Crystal; Symmetry; Case; lab value; Method; Remark; Result
InMnNi2; Fm-3m; -; formation enthalpy = -97.99 kJ/mol (298 K, direct reaction calorimetry); r2SCAN meta-GGA; -; formation energy -0.2 eV per atom
FeGa2Mn; I4/mmm; (112) slab; -; r2SCAN meta-GGA; -; surface energy 1.2 J/m²
O12Te3W; P-1; -; -; r²SCAN+rVV10; -; volume 12 Å³ per atom
BaCl6Rb2; P-1; -; -; r²SCAN+rVV10; -; formation energy -2.1 eV per atom
CrF7MgNa2; Imma; -; -; r²SCAN+U; -; "shear modulus 40 GPa; Young's modulus 101 GPa"
Y5Sb3; P63/mcm; no spin; -; r²SCAN+rVV10; -; volume 27 Å³ per atom
Li5Ni7O12; C2; -; -; r2SCAN meta-GGA; -; net magnetic moment 0.0 μB per atom
B1 NSc; -; (100) slab; -; PET-MAD; -; adsorption energy of whole H2O by a learned potential, which relaxed the structures -0.76 eV
NaS3Tl; Cmc21; -; -; r²SCAN+rVV10; -; net magnetic moment 0.0 μB per atom
PbSe48Si23; C2; -; -; rev-vdW-DF2; -; volume 28 Å³ per atom
Pt4Si; Cmmm; -; -; r2SCAN meta-GGA; -; volume 15 Å³ per atom
CaNbO4; P-1; -; -; r²SCAN+rVV10; -; "density 3.92 g/cm³; energy above competing phases 79 meV/atom; cohesive energy 6.28 eV/atom"
O2Ti3; R-3c; (11-23) slab; -; r2SCAN meta-GGA; -; work function 3.6 eV
I2PbPr2; R-3m; -; -; HSE06 hybrid DFT; 4f levels left out; calculated least direct gap 0.68 eV
B12Hf; Fm-3m; (311) slab; -; r2SCAN meta-GGA; -; surface energy 2.9 J/m²
Ba3CoO5; I4/mcm; ion: Cu, by: interstitial, directions: 1; -; a learned potential (on structures that it relaxed and DFT didn't); -; migration barrier for interstitial Cu along the easiest path, by a learned potential 0.84 eV
RaCa7Zr12O32; Cm; -; -; r2SCAN meta-GGA; -; "density 4.61 g/cm³; energy above competing phases 77 meV/atom; cohesive energy 6.92 eV/atom"
BLa2Pt4; P21/m; (10-2) slab; -; DFT (PBEsol); -; work function 3.4 eV
GeO8Zr3; I-42m; -; -; r2SCAN meta-GGA; -; "depth of the self-trapped hole's level 1.36 eV; hole self-trapping energy 0.425 eV"
B3MoNb; Cmcm; (131) slab; -; the study of adsorption in HSE06 (starting from r²SCAN's structures); -; adsorption energy of CO by HSE06 -1.458 eV
Ir7Ni; Fm-3m; (111) slab; -; r2SCAN meta-GGA; -; surface energy 2.5 J/m²
CrB-type BNb; -; -; density = 7.5 g/cm³ (theoretical (X-ray) density); r2SCAN meta-GGA; -; "density 7.54 g/cm³; cohesive energy 7.14 eV/atom; states at Fermi level 0.233 per eV per atom"
Ba5Bi3O; Pnma; -; -; r2SCAN meta-GGA; -; net magnetic moment 0.0 μB per atom
Ca2HgN2; I4/mmm; -; -; HSE06 hybrid DFT; -; calculated least direct gap 1.71 eV